First-principles data

Ti6InGa (P-6m2) was studied in SCAN+rVV10, where its D(E) averaged from about 0.2 eV below to about 0.2 eV above EF equals 0.848 states/eV per atom.
Ba2FeWO6 (Fm-3m) was studied in r2SCAN, where its D(E) averaged from about 0.2 eV below to about 0.2 eV above EF equals 0.219 states/eV per atom, its spin polarization around the Fermi energy equals -100 % and its largest single-site spin moment (m_max) equals 3.761 μB. As measured, Ba2FeWO6 (I4/m) has an ordered moment of 3.49 μB (for Fe, 10 K, neutron powder diffraction).
Within rev-vdW-DF2, AgSnZr (F-43m) is found to have a D(E) averaged from about 0.2 eV below to about 0.2 eV above EF of 0.671 states/eV per atom and a mean Fermi velocity ⟨vF⟩ of 4.290 10⁵ m/s.
Ag5Mg (R32) was studied in HSE06, where its D(E) averaged from about 0.2 eV below to about 0.2 eV above EF equals 0.240 states/eV per atom.
Within MS-B86bl, Sc4As3Se (Cmmm) is found to have a D(E) averaged from about 0.2 eV below to about 0.2 eV above EF of 0.239 states/eV per atom.
Within r2SCAN+rVV10, Pt4Ti3 (I4/mmm) (lattice parameters set to Ti3Cu4 values) is found to have a D(E) averaged from about 0.2 eV below to about 0.2 eV above EF of 0.709 states/eV per atom.
L12 LaSn3 (Pm-3m) was studied in HSE06 (remark: doubtful), where its D(E) averaged from about 0.2 eV below to about 0.2 eV above EF equals 0.489 states/eV per atom.
NbRh (P4/mmm) (+1.6% biaxial strain in the (100) plane) was studied in PBEsol, where its D(E) averaged from about 0.2 eV below to about 0.2 eV above EF equals 0.840 states/eV per atom, its mean Fermi velocity ⟨vF⟩ equals 6.042 10⁵ m/s, its E_strain equals 10.42 meV per atom and its mean in-plane stress σ∥ (positive = tensile) equals 6.867 GPa.